First-principles data

Calculations on PtGa [P63/mmc] with OFR2 yield a V/N of 16.6 Å^3/atom.
Calculations on CdBe4Te5 [I-4m2, #119] with TPSS yield a V/N of 25.1 Å^3/atom.
Calculations on 4H-SiC [P63mc] with r2SCAN yield a V/N of 10.3 Å^3/atom. In the lab, SiC (R3m) shows a volume of 10.36 Å³/atom (diffraction).
Calculations on GaInCu2Se2Te2 [C2, #5] with r²SCAN+rVV10 yield a V/N of 25.5 Å^3/atom.
With MACE-MPA-0 (machine-learned potential), we obtain for Hg4MgO5 [I-4, #82] a V/N of 17.1 Å^3/atom.
With HSE06, we obtain for Sn2C3Si3 [R3m, #160] a V/N of 16.7 Å^3/atom.
With r2SCAN, we obtain for Sn2Pd2CuAg3 [Amm2, #38] a V/N of 17.0 Å^3/atom.
With HSE06, we obtain for Pb2ZnMgAs4 [I-4, #82] a V/N of 27.9 Å^3/atom.
With r²SCAN+SOC, we obtain for Ga2Al2AsSb3 [R3m] a V/N of 27.6 Å^3/atom.
Calculations on MoTiSSe3 [P3m1, #156] with HSE06+D3(BJ) yield a V/N of 19.1 Å^3/atom.
Calculations on NiCo2Al3 [P4/mmm] with r2SCAN yield a V/N of 11.4 Å^3/atom.
With MACE-MPA-0 (machine-learned potential), we obtain for germanium ditelluride (GeTe2) [Pbcn, #60] a V/N of 30.5 Å^3/atom.
Calculations on GaHg2CuTeS3 [Cm, #8] with optPBE-vdW yield a V/N of 25.4 Å^3/atom.
Calculations on Mg2Al2Se3Te2 [P-3m1] with rev-vdW-DF2 yield a V/N of 26.2 Å^3/atom.
Calculations on Zr3HfCN3 [P3m1, #156] with PBEsol yield a V/N of 11.9 Å^3/atom.
Calculations on Cu2Sc2Ba3O5S2 [I4/mmm, #139] with LDA yield a V/N of 15.7 Å^3/atom.
Calculations on Sn2MoHfS8 [C2/m, #12] (at 2 GPa) with HSE03 yield a V/N of 22.2 Å^3/atom.
Calculations on Be2Li3NaTe2S2 [Cm, #8] with HSE06 yield a V/N of 19.4 Å^3/atom.
Calculations on calcium metaniobate (CaNb2O6) [C2/m, #12] (+1% isotropic strain within the (001) plane) with vdW-DF yield a V/N of 14.7 Å^3/atom. In experiments on unstrained CaNb2O6 (Pbcn), the volume is 12.41 Å³/atom (diffraction).
Calculations on GaAgCl3Br [P1, #1] ([100] axis strained uniaxially by -2%) with PET-OMAD-S (machine-learned potential) yield a V/N of 29.3 Å^3/atom.
With SevenNet-l3i5 (machine-learned potential), we obtain for Zn2Mg2S3Te [R3m, #160] a V/N of 24.0 Å^3/atom.
Calculations on chalcopyrite CuBSe2 [I-42d, #122] with r²SCAN0 yield a V/N of 16.8 Å^3/atom.
With HSE06, we obtain for La3Te2S [C2/m, #12] a V/N of 30.6 Å^3/atom.
Calculations on Nb2CSi [Pmn21] with PBEsol yield a V/N of 13.9 Å^3/atom.